Computed values

With r2SCAN+rVV10, we obtain for CrS2 in R3m a mean vibrational wavenumber of the Cr sublattice of 284 cm^-1 and a mean vibrational wavenumber of the S sublattice of 287 cm^-1.
With r2SCAN + SOC, we obtain for ordered CdTe0.2S0.8 in I-4m2 (remark: The undoped crystal's own electrons and holes change the coefficient by 10 μV/K or more up to 10¹⁸ per cm³ at 900 K, and the second set's often at heavier doping and lower temperature too. Those values hang on the gap, and on giving electrons and holes the same relaxation time. r2SCAN usually makes a gap too narrow. HSE06 gives these bands a gap of 1.21 eV) an intrinsic Seebeck coefficient along the a axis at 600 K of -316 μV/K, an intrinsic Seebeck coefficient along the a axis at 900 K of -186 μV/K, an undoped thermopower at 600 K with ∇T along c of -736 μV/K and an undoped thermopower at 900 K with ∇T along c of -510 μV/K.
Calculations on conduction electrons in Ir3DyB2 in P6/mmm with r2SCAN + SOC (remark: The undoped crystal's own electrons and holes change the coefficient by 10 μV/K or more up to 10²¹ per cm³ at 300 K, up to 10²¹ at 600 K and up to 10²¹ at 900 K, and the second set's often at heavier doping and lower temperature too. Those values hang on the overlap, and on giving electrons and holes the same relaxation time. r2SCAN can close a real gap. In the DFT code and without spin-orbit coupling, HSE06 gives these bands no gap) yield a maximum S²σ/τ at 300 K of 6.8 ×10¹⁰ W/(m K² s), a maximum S²σ/τ at 600 K of 17 ×10¹⁰ W/(m K² s) and a maximum S²σ/τ at 900 K of 29 ×10¹⁰ W/(m K² s).
With DFT-r2SCAN, we obtain for BaGe2F6 in C2/c (at T = 300 K) a phonon frequency at 50% of cumulative κ_lat (grain size 100 nm) of 32 cm^-1 and a phonon frequency at 90% of cumulative κ_lat (grain size 100 nm) of 159 cm^-1.
With r2SCAN+U, we obtain for Mg2CrV3O8 in R-3 (at 300 K) a third- to second-order force ratio F3/F2 in percent at classical thermal displacements of 15, a percentage contribution of four-phonon processes to the scattering of heat-carrying phonons of 2 and a 100 × κC/(κP + κC) of 1.
With DFT-r2SCAN, we obtain for SnAuSm in P63mc an rms vibrational amplitude of samarium along a single axis at T = 0 K of 0.035 angstrom, an rms vibrational amplitude of gold along a single axis at T = 0 K of 0.037 angstrom and an rms vibrational amplitude of tin along a single axis at T = 0 K of 0.036 angstrom.
With r2SCAN + SOC, we obtain for holes in La2W2O9 in P-1 a maximum S²σ/τ at 300 K of 6.5 ×10¹⁰ W/(m K² s), a maximum S²σ/τ at 600 K of 7.7 ×10¹⁰ W/(m K² s) and a maximum S²σ/τ at 900 K of 7.8 ×10¹⁰ W/(m K² s).
With HSE06 + SOC, we obtain for conduction electrons in Cu2SiO3 in Imm2 a thermopower S with 1e+18 carriers/cm³ at 300 K of -424 μV/K, a thermopower S with 1e+19 carriers/cm³ at 300 K of -232 μV/K and a thermopower S with 1e+20 carriers/cm³ at 300 K of -78 μV/K.
With DFT-r2SCAN, we obtain for huntite-type TmAl3B4O12 (at T = 600 K) a frequency at which the normalised accumulated lattice thermal conductivity reaches 50% of 125 cm^-1 and a frequency at which the normalised accumulated lattice thermal conductivity reaches 90% of 374 cm^-1.
Calculations on CaCr2O4 in Pnma (at 600 K) with r2SCAN+U yield a frequency at which the normalised accumulated lattice thermal conductivity reaches 50% of 118 cm^-1 and a frequency at which the normalised accumulated lattice thermal conductivity reaches 90% of 270 cm^-1.
With DFT-r2SCAN, we obtain for GaEu3O6 in Cmc21 (at T = 300 K) a frequency at which the normalised accumulated lattice thermal conductivity reaches 50% of 50 cm^-1 and a frequency at which the normalised accumulated lattice thermal conductivity reaches 90% of 124 cm^-1.
In experiments on SiSe2 (Ibam), the highest zone-centre phonon is 515 cm⁻¹ (bulk chain structure of edge-sharing tetrahedra, Raman). With r2SCAN+rVV10, we obtain for orthorhombic SiSe2 in Ibam (remark: without LO-TO splitting) a highest optical phonon frequency at Γ of 505 cm^-1.
Calculations on BaSi2As2 in P42mc with r2SCAN+rVV10 (remark: without LO-TO splitting) yield a highest optical phonon frequency at Γ of 458 cm^-1.
Calculations on electrons in AlV3O9 in C2/c with HSE06 + SOC (remark: The electrons are so heavy that they may hop rather than move in bands, which the calculation assumes) yield a thermopower S with 1e+18 carriers/cm³ at 600 K of -751 μV/K, a thermopower S with 1e+19 carriers/cm³ at 600 K of -552 μV/K, a thermopower S with 1e+20 carriers/cm³ at 600 K of -354 μV/K and a thermopower S with 1e+21 carriers/cm³ at 600 K of -159 μV/K.
Calculations on SnZnBaS4 in Fdd2 with r2SCAN and r2SCAN+rVV10 (remark: signs depend on the cell's orientation) yield a linear electro-optic coefficient r42 of -2.26 pm/V, a linear electro-optic coefficient r23 of -1.77 pm/V, a linear electro-optic coefficient r33 of 1.26 pm/V, a linear electro-optic coefficient r13 of 1.11 pm/V and a linear electro-optic coefficient r51 of 1.08 pm/V.
With DFT-r2SCAN, we obtain for TaScLa2O7 in Imma a frequency of the strongest IR mode of 329 cm^-1, an integrated intensity of the strongest infrared absorption band of 1933 km/mol, a total integrated IR intensity of 13710 km/mol and a highest polar longitudinal optical phonon frequency of 688 cm^-1.
Calculations on Mg2NiNb2O8 in C2/c (at 300 K) with r2SCAN+U yield a third- to second-order force ratio F3/F2 in percent at classical thermal displacements of 14, a percentage contribution of four-phonon processes to the scattering of heat-carrying phonons of 6 and a 100 × κC/(κP + κC) of 10.
With r2SCAN+U, we obtain for CrLa2SbO7 in Imma a F_vib including zero-point energy at 50 K of 63 meV/atom, a F_vib including zero-point energy at 100 K of 61 meV/atom, a F_vib including zero-point energy at 200 K of 52 meV/atom, a F_vib including zero-point energy at 298 K of 35 meV/atom, a F_vib including zero-point energy at 600 K of -53 meV/atom and a F_vib including zero-point energy at 1000 K of -226 meV/atom.
Calculations on holes in LiSr3TaO6 in R-3c with HSE06 + SOC yield a thermopower S with 1e+18 carriers/cm³ at 900 K of 843 μV/K, a thermopower S with 1e+19 carriers/cm³ at 900 K of 644 μV/K, a thermopower S with 1e+20 carriers/cm³ at 900 K of 446 μV/K and a thermopower S with 1e+21 carriers/cm³ at 900 K of 250 μV/K.
With DFT-r2SCAN, we obtain for NbAg3Te2S2 in Cmm2 a refractive index na (E ∥ a) of 2.562, a nb of 2.460 and a refractive index for light polarized along the c axis of 2.395.
Calculations on VCu3TeS3 in R3m with DFT-r2SCAN yield a powder SHG coefficient of 20.8 pm/V, a d_max for E(2ω) ∥ E(ω) of 26.3 pm/V and a nonlinear optical Miller delta δM of 0.067 pm/V.
Calculations on InSeS in P21/c (at 300 K) with r2SCAN+rVV10 yield a third- to second-order force ratio F3/F2 in percent at classical thermal displacements of 19, a percentage contribution of four-phonon processes to the scattering of heat-carrying phonons of 9 and a 100 × κC/(κP + κC) of 6.
Calculations on Sr2GeO4 in P21/c (at T = 600 K) with DFT-r2SCAN yield a frequency at which the normalised accumulated lattice thermal conductivity reaches 50% of 53 cm^-1 and a frequency at which the normalised accumulated lattice thermal conductivity reaches 90% of 214 cm^-1.
With r2SCAN and HSE06, we obtain for Sc2Cu2O5 in Pna21 a highest polar longitudinal optical phonon frequency of 698 cm^-1.